First-principles data

We ran r2SCAN+rVV10 on the (100) surface of Cs2RuOs(CN)6 (Fm-3m) (remark: may be polar) and found that its surface energy is 0.73 J/m².
We ran r²SCAN on WC-type molybdenum mononitride (P6̄m2) and found that its bulk modulus is 371 GPa. As measured, MoN (δ, hexagonal) has a bulk modulus of 345 GPa.
When orthorhombic ZrNbO₃N (Pca2₁) is calculated with HSE06, the calculated band gap is 3.07 eV.
We ran r²SCAN on a (1 0 0)-oriented tetragonal Li₃Pt₂In₃ surface (P4̄m2) and found that its surface energy is 0.86 J/m².
When trigonal YGeAsO₆ (P312) (temperature: 300) is calculated with Boltzmann equation in PET-MAD, on a structure that the potential relaxed and DFT didn't, the mean lattice thermal conductivity at 300 K by the Boltzmann equation in a learned potential is 14.98 W/(m K), the lattice thermal conductivity in its best direction at 300 K by the Boltzmann equation in a learned potential is 16.46 W/(m K), the lattice thermal conductivity in its worst direction at 300 K by the Boltzmann equation in a learned potential is 12.03 W/(m K), the ratio of the best direction's lattice thermal conductivity to the worst's at 300 K by the Boltzmann equation in a learned potential is 1.37, the mean lattice thermal conductivity with one isotope of each element at 300 K by the Boltzmann equation in a learned potential is 15.12 W/(m K) and the mean width of the phonons, as a share of their frequency, at 300 K by the Boltzmann equation in a learned potential is 0.96 %.
We ran r²SCAN on LuAG (LuAG) and found that its largest acousto-optic figure of merit for longitudinal sound is 0.08 10⁻¹⁵ s³/kg, its largest Brillouin figure n⁷p²/ρv is 5.3 10⁻⁹ m² s/kg, its change of the mean refractive index with pressure is 0.10 10⁻³ per GPa and its largest stress-optic coefficient is 1.58 per TPa.
When a (1 0 1)-oriented marcasite-type ruthenium ditelluride surface (Pnnm) is calculated with r²SCAN, the ionization energy is 4.82 eV.
We ran r2SCAN+rVV10 on tetragonal La₂Bi (I4/mmm) (remark: the magnetic order is undecided) and found that its largest atomic moment is 0.25 μB, its magnetisation is 0.11 T, its size of the spin polarisation at Fermi level is 16 % and its lead of parallel spins over the best other order is 4 meV per magnetic atom.
When Bi12TiO20 (I23) is calculated with r²SCAN, the bulk modulus is 61 GPa.
We ran r2SCAN+U on tetragonal Cu₂(NH₃)₄SO₄ (I4̄2d) and found that its magnetic moment is 0.00 μB per atom.
We ran r²SCAN on a (1 1 0)-oriented monoclinic zinc cobaltite surface (P2/m) (non-spin-polarized) and found that its surface energy is 1.55 J/m².
We ran HSEsol on monoclinic Al₂Ti₂GeO₉ (C2/c) and found that its calculated band gap is 4.49 eV.
When triclinic Li₆CuV₂O₆F₃ (P1̄) is calculated with r2SCAN+U (remark: the magnetic order is undecided), the magnetic moment is 0.11 μB per atom.
We ran r²SCAN on orthorhombic BeSiB₂O₆ (Fdd2) and found that its shear modulus is 115 GPa and its Young's modulus is 279 GPa.
When monoclinic copper oxyselenite is calculated with r2SCAN+U, the highest vibration at Γ, without the longitudinal shift is 812 cm⁻¹, the share of the strongest infrared line in the strength of all is 18 %, the strength of the strongest infrared line is 536 km/mol per formula unit and the strength per volume of all the infrared lines is 34.69 km/mol per Å³. In experiments on Cu2O(SeO3) (cubic P2_13, P213), the highest zone-centre phonon is 831 cm⁻¹ (single crystal, 20 K, IR reflectance).
We ran r2SCAN+rVV10 on trigonal InBi₂ (P3̄m1) and found that its density is 9.39 g/cm³, its cohesive energy is 2.54 eV/atom and its states at Fermi level is 0.494 per eV per atom.